Computed values

r²SCAN run on Hf4Ge5Sb3 in P4mm finished: average volume per atom = 20.2 Å3/atom
HSE run on spinel CuInSnS4 in Imma finished: theoretical smallest direct band-gap energy Eg,dir = 1.53 eV; vs lab value: CuInSnS4 (I-4): band gap 1.4 eV (nanostructure, UV-vis absorption)
r²SCAN run on C49 ZrSi2, He_i finished: binding energy of an extra helium atom to the host lattice = -3.09 eV, ΔV_rel(He_i) = 8.2 Å³, difference in total cell magnetic moment (with minus without one interstitial He atom) = 0.00 Bohr magnetons
r²SCAN+rVV10 run on ZrSn3S6 in Pm finished: net spin moment = 0.00 μB per atom
r²SCAN run on W2B in I4/mcm finished: formation energy from the elements = -0.26 eV atom⁻¹; vs lab value: formation enthalpy -65.3 kJ/mol (tetragonal C16 CuAl2-type, 298 K)
r²SCAN+rVV10 run on Ca2Si in Fm-3m finished: net spin moment = 0.00 μB per atom
LDA (rigid bands) run on H|Ge1Si2|CN at +1% strain with 11.5×10¹² electrons per cm² finished: bandgap Stark shift = 62 meV, applied gate bias = 1.40 V, capacitive effective thickness = 1.71 nm
r²SCAN run on Ti6N7 in Cmmm finished: net spin moment = 0.00 μB per atom
r²SCAN+rVV10 run on Tl3VSe4 in I-43m finished: theoretical density = 7.05 g/cm3, energy relative to competing phases = -48 meV atom⁻¹, crystal binding energy relative to isolated atoms = 3.48 eV atom⁻¹
a learned potential, on a structure that the potential relaxed and DFT didn't run on LaNiGe in P4/nmm finished: MLIP-relaxed volume (no DFT relaxation) = 20.54 Å3/atom, ΔEf with both energy and relaxation from an ML potential instead of DFT = -0.725 eV atom⁻¹, machine-learned force field energy above the hull of competing phases (MLFF-optimised geometry, not optimised by DFT) = 32 meV atom⁻¹
r²SCAN+rVV10 run on LiNbTe2 in P63/mmc finished: net spin moment = 0.00 μB per atom
r²SCAN run on HfO2: monoclinic HfO2 with 1 C and 2 F added, structure 7cd82e finished: energy relative to the starting structure = -0.69 eV
G0W0@r²SCAN, before the exciton run on Zn2CO4 in Pnma finished: one-shot GW bandgap before subtracting the exciton binding energy = 5.76 eV
PBEsol run on Si: silicon with 1 B and 3 N added, and 3 Si removed, structure 5ef66b finished: energy relative to the starting structure = 0.45 eV
r²SCAN run on Ti4As5 in P-3m1 finished: average volume per atom = 18.5 Å3/atom
HSE06+D3 run on TlCuAl2Te4 in I-4m2 finished: average volume per atom = 29.2 Å3/atom
r²SCAN run on LaRh2Ga2 in P4/nmm finished: average volume per atom = 18.8 Å3/atom
GGA-PBE run on IrIn2 in Fm-3m finished: formation energy from the elements = -0.15 eV atom⁻¹
r²SCAN run on PdTl2 in P-3m1 finished: theoretical density = 11.24 g/cm3, energy relative to competing phases = 155 meV atom⁻¹, crystal binding energy relative to isolated atoms = 2.77 eV atom⁻¹, N(EF) = 0.40 per eV per atom
GGA-PBE run on CsPt2Si2(001) surface in I4/mmm, different surface termination finished: surface formation energy = 0.46 J/m^2
r²SCAN run on ε-NbN in P63/mmc finished: elongation of the crystal's equilibrium form = 1.65, ECS flatness = 1, area-weighted mean surface energy from the Wulff construction = 1.75 J/m^2, formation energy at a particle size of 5 nm = -0.936 eV atom⁻¹, degree of sphericity of the equilibrium crystal habit = 0.91
GGA-PBE run on gamma-VH2 in Fm-3m finished: formation energy from the elements = -0.21 eV atom⁻¹
r²SCAN+rVV10 run on Li2MgGeSe4 in Pmn21 finished: formation energy from the elements = -1.04 eV atom⁻¹
r²SCAN run on PdGe2Te4 in R-3m finished: net spin moment = 0.00 μB per atom
r²SCAN run on NaLiS in P4/nmm finished: average volume per atom = 17.4 Å3/atom
GGA-PBE run on OsAl in P4/nmm finished: theoretical density = 12.74 g/cm3, crystal binding energy relative to isolated atoms = 6.08 eV atom⁻¹, N(EF) = 0.78 per eV per atom; vs lab value: OsAl (Pm-3m): density 13.288 g/cm³ (X-ray)
r²SCAN+rVV10 run on GdSBr in R-3m finished: E_exf per unit area = 12.2 meV/Å², non-dispersion part of the exfoliation energy = 2.1 meV/Å²
r²SCAN run on HfGeTe in P4/nmm finished: theoretical density = 9.77 g/cm3, energy relative to competing phases = 32 meV atom⁻¹, crystal binding energy relative to isolated atoms = 4.90 eV atom⁻¹, N(EF) = 0.13 per eV per atom; vs lab value: density 9.88 g/cm³ (tetragonal, X-ray density)
r²SCAN+rVV10 run on ilmenite CdSnO3 finished: formation energy from the elements = -1.71 eV atom⁻¹
the study of doping limits (r²SCAN, against HSE06's band edges) run on CuAlI4 in I-4 finished: EF − EV at the p-type doping limit = -0.06 eV, depth of the n-type pinning level below the bottom of the conduction band = 2.32 eV
RPBE run on ZrPdSb in Pnma, (210) surface finished: RPBE-calculated carbon adsorption energy ΔE_C* = 2.33 eV, RPBE adsorption energy of CO = -0.99 eV, E_ads(C) − E_ads(CO) (RPBE) = 3.32 eV
r²SCAN run on Th3Ge2 in P4/mbm finished: net spin moment = 0.00 μB per atom